crystal, symmetry, system, theory, result, experiment
Te-I, -, -2.25% biaxial strain parallel to (0001), PBE+D3(BJ), a-axis length 4.213 Å; lattice parameter c 6.079 Å; crystal density 6.803 g/cm^3; ⟨d_NN⟩ 2.926 Å; shortest Te–neighbor distance in the first coordination shell 2.926 Å; longest center-to-vertex distance in the Te coordination polyhedron 2.926 Å, "unstrained Te (A8, P3121): a = 4.45, c = 5.88 Å; unstrained Te (hexagonal-rhombohedral, P3121): density = 6.24 g/cm³ (293 K)"
SnHfS3, "Pnma, orthorhombic", -, PBEsol, a-axis length 9.120 Å; b-axis lattice constant 3.667 Å; lattice parameter c 13.69 Å; crystal density 5.707 g/cm^3; ⟨d_NN⟩ 2.537 Å; shortest Hf–neighbor distance in the first coordination shell 2.504 Å, "a = 9.139, b = 3.694, c = 13.875 Å (diffraction, on the paper's own axes), density = 5.578 g/cm³ (orthorhombic, calculated from X-ray cell)"
C15 Be2Cu, -, -, PBE, a-axis length 5.993 Å; crystal density 5.035 g/cm^3; ⟨d_NN⟩ 2.241 Å, "a = 5.952 Å (MgCu2 type, Cu-rich)"
SmNi10Si2, "P4/nmm, tetragonal", -, PBE, a-axis length 8.201 Å; lattice parameter c 4.677 Å, -
GeBiSbTe4, -, 2D sheet, PBEsol, a-axis length 4.227 Å; b-axis lattice constant 7.328 Å; ⟨d_NN⟩ 2.952 Å; distance between the outermost atomic planes 11.05 Å; shortest Te–neighbor distance in the first coordination shell 2.798 Å; longest center-to-vertex distance in the Te coordination polyhedron 3.223 Å, -
ZnSnO2, "P4mm, tetragonal", -, PBE+D3(BJ), a-axis length 3.888 Å; lattice parameter c 4.439 Å; crystal density 5.348 g/cm^3; ⟨d_NN⟩ 2.075 Å, -
Ge3Si3N8, "C2, monoclinic", +1.5% biaxial strain parallel to (010), PBE, a-axis length 9.604 Å; b-axis lattice constant 6.603 Å; lattice parameter c 6.745 Å; crystal density 4.505 g/cm^3; ⟨d_NN⟩ 1.786 Å; shortest N–neighbor distance in the first coordination shell 1.751 Å, -
SnGeTe2, R-3m, -, PBEsol, a-axis length 4.297 Å; lattice parameter c 21.15 Å; crystal density 6.579 g/cm^3; ⟨d_NN⟩ 3.007 Å, -